DFT-HSE06 gives Ag2MnSeO6 (R3) (all spins aligned parallel) a magnetic moment per atom of 0.30 μB/atom.
optPBE-vdW gives Ti2FeIr2CuGa2 (I-4) (remark: doubtful: it includes the strain energy of another functional's geometry) a relative energy vs. the P-4m2 ordering with 100% heteroatomic pairs of 29.91 meV/atom.
LDA (VWN) gives Pb2RuTaO6 (P4/mmm) an average DOS within approximately ±0.2 eV of the Fermi level of 0.434 states/eV per atom, a DOS spin polarization near EF of -8.61 % and a largest on-site spin moment of 0.260 μ_B.
r2SCAN+D3(BJ) predicts that C3H5Br5NNb (Pna2_1) has a frequency of the lowest Γ-point optical mode (negative values denote imaginary frequencies) of 10.05 cm⁻¹.
As measured, unstrained NbPt3 (P21/m) has a volume of 15.35 Å³/atom (diffraction). DFT-PBEsol predicts that NbPt3 (Pmmn) (-0.5% biaxial strain in the (100) plane) has a V/N of 15.3 Å^3/atom.
DFT-PBEsol gives CoAg5 (P4/mmm) a magnetic moment per atom of 0.29 μB/atom.
DFT-PBEsol predicts that Sc6BC (P2/m) has a V/N of 19.8 Å^3/atom.
DFT-HSE06 predicts that CrAl3 (I4/mmm) (uniaxial strain ε = -1% along [001]) (remark: not the ground state) has a calculated E_gap of 0.00 eV.
GAM predicts that Ti3Pd4 (I4/mmm) has an E_form of -0.43 eV per atom.
DFT-PBEsol gives Sn4C2TeSe (P-6m2) (at 9 GPa) a V/N of 18.1 Å^3/atom.
As measured, TaAl3 (I4/mmm) has a band gap of 0 eV (metallic, no gap). HSEsol gives D022 TaAl3 (I4/mmm) a calculated E_gap of 0.00 eV.
DFT (LDA) predicts that YHf2Al4 (I4/mmm) has an average DOS within approximately ±0.2 eV of the Fermi level of 0.819 states/eV per atom.
DFT-r2SCAN gives Mg3P2O8 (Cmce) ((001)-plane biaxial strain: +1%) a calculated E_gap of 5.87 eV.
DFT-r2SCAN gives Ga4N2PSb (Amm2) a V/N of 17.2 Å^3/atom.
optB88-vdW predicts that Mg2Cd6S5Se3 (P3m1) has a me* of 0.13 m_e.
DFT-r2SCAN predicts that RbKAg2Cl6 (P-1) (pressurized to 2 GPa) has an a of 3.990 Å, a unit cell dimension b of 8.050 Å, a cell length c of 8.591 Å, a crystallographic density Dx of 3.603 g cm⁻³, a mean nearest-neighbour distance of 2.513 Å and a d_min(K–first shell) of 2.957 Å.
DFT-PBEsol gives PbCdSe2 (P6_3mc) (uniaxial strain ε = -3% along [11-20]) a me* of 0.25 m_e.
N12-SX gives In3AlP2Sb2 (Amm2) a calculated E_gap of 0.80 eV.
DFT-r2SCAN gives Fe11Si (Cmmm) (at 9 GPa) an average DOS within approximately ±0.4 eV of the Fermi level of 0.583 states/eV per atom, a DOS spin polarization near EF of -32.17 % and a largest on-site spin moment of 2.640 μ_B.
DFT-PBEsol predicts that FeNi5 (P4/mmm) has an a of 2.457 Å, a cell length c of 10.45 Å, a crystallographic density Dx of 9.195 g cm⁻³, a mean nearest-neighbour distance of 2.449 Å, a d_min(Ni–first shell) of 2.441 Å and a maximum first-shell bond length around nickel of 2.472 Å.
HSE06@PBE predicts that HfSn3O8 (P2) has a calculated E_gap of 4.07 eV.
rev-vdW-DF2 gives ZrSnSe2Te2 (P-3m1) an average DOS within approximately ±0.4 eV of the Fermi level of 0.358 states/eV per atom.
DFT-r2SCAN gives HfV2C2 (R-3m) an E_form of -0.71 eV per atom.
HSE12 predicts that Ba2HgMoO6 (I4/m) has a calculated minimum direct band gap of 3.759 eV.